DFT results

(0001)-oriented rhombohedral Sc$_{4}$Pd$_{2}$Al surface (R$\bar{3}$m), thickness t = 22.0 Å | rev-vdW-DF2 | density of states within about 0.2 eV of the Fermi energy: 0.774 states/eV per atom
gallium-III (I4/mmm) | r2SCAN+rVV10 | density of states within about 0.2 eV of the Fermi energy: 0.336 states/eV per atom | ⟨v$_{F}$⟩: 18.34 10⁵ m/s
γ′-trinickel aluminide (Pm$\bar{3}$m) | r²SCAN | density of states within about 0.2 eV of the Fermi energy: 0.583 states/eV per atom | ⟨v$_{F}$⟩: 3.103 10⁵ m/s | electron spin polarization in an energy window around E$_{F}$: -63.93 % | maximum spin magnetic moment on a single atom: 0.326 Bohr magnetons [measured: ordered moment = 0.075 μB (cubic Cu3Au type (L1_2), for Ni, magnetisation)]
tetragonal Zr$_{2}$TiAu (P4/mmm) | vdW-DF | density of states within about 0.2 eV of the Fermi energy: 0.880 states/eV per atom | ⟨v$_{F}$⟩: 2.628 10⁵ m/s
La4GaSb (C2/c), (100) surface, 4.1 Å film | HISS | density of states within about 0.2 eV of the Fermi energy: 1.254 states/eV per atom
Ba4AuAg2 (C2/m) | HSEsol | density of states within about 0.2 eV of the Fermi energy: 0.628 states/eV per atom
(11$\bar{2}$0)-oriented hexagonal ordered W$_{0.25}$Mo$_{0.75}$Ru surface (P$\bar{6}$m2), thickness t = 6.9 Å | HSE06 (remark: doubtful) | density of states within about 0.2 eV of the Fermi energy: 0.837 states/eV per atom
(11$\bar{2}$0)-oriented rhombohedral YNi$_{4}$GaAl$_{2}$ surface (R$\bar{3}$m), thickness t = 8.0 Å | HSE06 | density of states within about 0.2 eV of the Fermi energy: 0.403 states/eV per atom
(001)-oriented orthorhombic ScHfNi surface (Pnma), thickness t = 15.3 Å | mBEEF | density of states within about 0.2 eV of the Fermi energy: 0.866 states/eV per atom
(100)-oriented tetragonal RhCoP surface (P4/nmm), thickness t = 3.5 Å | r2SCAN+rVV10 | density of states within about 0.2 eV of the Fermi energy: 0.526 states/eV per atom | electron spin polarization in an energy window around E$_{F}$: -23.04 % | maximum spin magnetic moment on a single atom: 1.161 Bohr magnetons
Sc4Ir2Rh (R-3m), (10-11) surface, 7.6 Å film | v2-sregTM | density of states within about 0.2 eV of the Fermi energy: 0.714 states/eV per atom
(110)-oriented tetragonal Pt$_{5}$PdCu$_{4}$ surface (P4/mmm), thickness t = 3.9 Å | HSE06 (remark: doubtful) | density of states within about 0.2 eV of the Fermi energy: 0.712 states/eV per atom
(001)-oriented orthorhombic SrCa$_{2}$Ir surface (Cmcm), thickness t = 4.6 Å | r²SCAN | density of states within about 0.2 eV of the Fermi energy: 0.546 states/eV per atom
Au2SnBi, (001) film, about 8 Å thick ({10-10} on the underlying hexagonal axes), with In for the outermost Bi | r²SCAN | density of states within about 0.2 eV of the Fermi energy: 0.435 states/eV per atom
Y4SnC2Bi (P-6m2), (11-20) surface, 9.0 Å film | HISS | density of states within about 0.2 eV of the Fermi energy: 0.263 states/eV per atom
Ba6PdAg5 (Cmmm), (100) surface, 8.4 Å film | r²SCAN | density of states within about 0.2 eV of the Fermi energy: 0.835 states/eV per atom